Computed values

compound	space group	case	expt.	theory	remark	result
Mg2O3Zn	C2/c, no. 15	-	-	MACE-MPA-0 (machine-learned potential)	-	cell volume per atom 9.8 Å³ per atom
MoO6W	Amm2, no. 38	uniaxial [010] strain of +3%, laterally clamped	-	PBE0@PBE	-	calculated band gap 3.90 eV
CoMn2Ni	Pmmm, no. 47	(100) plane strained biaxially by +1.5%	-	PBE	-	cell parameter a 2.501 Å; lattice constant b 3.608 Å; unit-cell parameter c 5.098 Å; ρ 8.213 g/cm³; nearest-neighbor distance averaged over all atoms 2.501 Å; min. Ni–1NN distance 2.501 Å
Cs2AuLuI6	P4/mmm	-	-	PET-OMat-S (machine-learned potential)	without LO-TO splitting	maximum zone-center phonon frequency (no LO-TO splitting) 136 cm-1
CuIrMn2	Pmmm, no. 47	+1.2% axial strain in the [100] direction	-	PBE	-	near-Fermi-level density of states (DOS, window half-width ≈ 0.4 eV) 0.684 states/eV per atom; maximum atom-resolved spin moment 3.033 μ_B; ΔE vs. the undeformed cell 1.201 meV atom⁻¹; uniaxial stress σ (positive in tension) 2.607 GPa
Ga3LaPd2	P6/mmm, no. 191	-	-	PBEsol	-	min. optical phonon freq. at Γ (imag. as negative) 66.80 cm-1
HgSe2Zn	P3m1, no. 156	ε_biax = +2% in the (0001) plane, all other strains zero	-	PBE	-	calculated band gap 0.00 eV
AlIn3N4	Pm, no. 6	-	-	PBEsol	-	orientationally averaged effective hole mass (harmonic average) 0.167 m_e
Co2Zr	Fd-3m, no. 227	-	volume = 13.89 Å³/atom (diffraction)	r2SCAN	-	cell volume per atom 13.3 Å³ per atom
Hf3SSe7Sn	-	free-standing 2D crystal	-	PBE	-	VBM depth below vacuum 5.84 eV
CN3Zr4	Cmmm, no. 65	-1% axial strain in the [001] direction	-	LDA	-	near-Fermi-level density of states (DOS, window half-width ≈ 0.2 eV) 0.267 states/eV per atom; ΔE vs. the undeformed cell 1.533 meV atom⁻¹; uniaxial stress σ (positive in tension) -4.220 GPa
AlAuS2	P63/mmc, no. 194	-	-	PBEsol+D3	-	conduction-band effective mass 0.33 m_e